DFT results

DFT-LDA predicts that FeO [I-4m2] has a volume per atom of 10.2 Å3/atom. In experiments on FeO (R-3m), the volume is 10.07 Å³/atom (8 K, diffraction).
r2SCAN meta-GGA predicts that monoclinic RuRhAl2 [P2/m, No. 10] (P2/m order) has a volume per atom of 13.2 Å3/atom.
MACE-MPA-0+D3(BJ) (machine-learned potential) gives Rb3TaNb2O9 [Cm] a volume per atom of 13.8 Å3/atom.
DFT-LDA gives rock-salt strontium oxide a volume per atom of 16.4 Å3/atom. In the lab, SrO (Fm-3m) shows a volume of 17.18 Å³/atom (diffraction).
r2SCAN meta-GGA gives hexagonal MoWN2 [P-6m2, No. 187] (P-6m2 order with 12% unlike pairs) a volume per atom of 10.0 Å3/atom.
PBE+D3(BJ) predicts that rhombohedral HfSTe [R3m, No. 160] has a volume per atom of 25.3 Å3/atom.
optB88-vdW gives cubic KSrZrNbO6 [F-43m, No. 216] a volume per atom of 13.7 Å3/atom.
GFN1-xTB (tight binding) gives AgCu2Cl3 [I-4m2] a volume per atom of 22.8 Å3/atom.
DFT-LDA predicts that cubic Li2NaBi [Fm-3m, No. 225] has a volume per atom of 19.6 Å3/atom.
MACE-MPA-0 (machine-learned potential) gives trigonal MnFe2 [P-3m1, No. 164] (-1.5% biaxial strain in the (0001) plane) a volume per atom of 10.8 Å3/atom.
DFT-LDA predicts that trigonal SnGeSe4 [P-3m1, No. 164] (remark: doubtful: it relaxed to a cell whose proportions differ from the given one's by over 8%) has a volume per atom of 22.6 Å3/atom.
SevenNet-l3i5+D3(BJ) (machine-learned potential) predicts that rhombohedral LuGa2AlS6 [R3, No. 146] has a volume per atom of 19.0 Å3/atom.